Computed values

Zn2SnGeP4 (I-4) by MACE-MPA-0 (machine-learned potential) -> lowest Γ-point phonon frequency excluding acoustic modes (imaginary reported as negative) 92.36 cm-1
zircon-type hafnium silicate by DFT (PBEsol) -> mean atomic volume 11 Å3/atom; vs measured: volume 10.73 Å³/atom (diffraction)
Mg2In2S2Se3 (P-3m1) by DFT-LDA -> lowest Γ-point phonon frequency excluding acoustic modes (imaginary reported as negative) 26.59 cm-1
CsNaIn2Si2 (P4mm) by optB86b-vdW -> formation enthalpy 0.0 eV/atom
Ru3AuAl4 (Pmmm) by DFT (PBEsol) -> electrical resistivity at 300 K 4 uOhm cm
TlLiZn3O4 (Cm), on the lattice of TlLiCd3O4 by r2SCAN+D4 (remark: doubtful: a control may not isolate what it is meant to, or may not be quite as described) -> average electronic part of the relative permittivity 4.705
Mg2SeTe (P4/mmm) by DFT (PBEsol) -> polycrystalline shear wave velocity 2.852 km/s, θ_D^el 330.1 K
ZnCd4S2Se3 (R3m), -2% biaxial strain in the (0001) plane by HSE06 hybrid DFT -> a 4.113 angstrom, lattice constant c 52.73 angstrom, mass density 5.262 g/cc, ⟨d_NN⟩ 2.533 angstrom, d_min(Cd–first shell) 2.528 angstrom, longest Cd bond length in the first coordination shell 2.642 angstrom
Ta3ZrN4 (P-6m2) by LDA (VWN) -> electronic density of states near the Fermi level (within about 0.2 eV) 0.286 states/eV per atom
Sn2O3 (tin sesquioxide) (R-3) by HSE06 hybrid DFT -> calculated VBM–CBM gap 3.2 eV
C2BiO3 (C2/m), -0.8% (100) biaxial strain by rVV10 (remark: without LO-TO splitting) -> highest optical phonon frequency at Γ 1741 cm-1
FrScTe2 (P63/mmc) by DFT (PBEsol) (remark: without LO-TO splitting) -> highest optical phonon frequency at Γ 239 cm-1
Be4Si3CN8 (C2), -2.4% [001] uniaxial strain by r2SCAN meta-GGA -> ε_s 8
ZrHfMo (I4mm) by HSE06 hybrid DFT (remark: doubtful: it includes the strain energy of another functional's geometry) -> formation enthalpy 0.1 eV/atom
SrCuGa (P4/nmm) by HISS -> mean atomic volume 24 Å3/atom
Sc3SnO (Pm-3m) by AM05 -> lowest Γ-point phonon frequency excluding acoustic modes (imaginary reported as negative) 153.6 cm-1
Na2HgO2 (I4/mmm), -1% [100] uniaxial strain by PET-OMAD-S+D3(BJ) (machine-learned potential) -> mean atomic volume 15 Å3/atom; vs measured: unstrained Na2HgO2 (I4/mmm): volume 15.49 Å³/atom (diffraction)
orthorhombic barium disilicide, -0.8% (010) biaxial strain by DFT (PBEsol) -> mean atomic volume 27 Å3/atom; vs measured: unstrained BaSi2 (Pnma): volume 29.03 Å³/atom (diffraction)
ZrPd (Cmcm) by HSE06 hybrid DFT -> calculated VBM–CBM gap 0.0 eV
ZrMo2O8 (zirconium molybdate) (C2/m) by r2SCAN meta-GGA -> calculated VBM–CBM gap 3.4 eV
PbSiP2 (I-42d), on the lattice of CdSiP2 by HSE06 hybrid DFT -> calculated VBM–CBM gap 0.0 eV
alpha-Al4SiC4, uniaxial ε_[11-20] = +2.25%, ε_⊥ = 0 by DFT (PBEsol) -> ε_s 16
CdI2-type VI2 (P-3m1), +1.5% uniaxial strain along [1-100] by DFT-LDA (remark: without LO-TO splitting) -> highest optical phonon frequency at Γ 207 cm-1
Zr2Cu4ZnAl (P-3m1) by DFT (PBEsol) -> electrical resistivity at 300 K 31 uOhm cm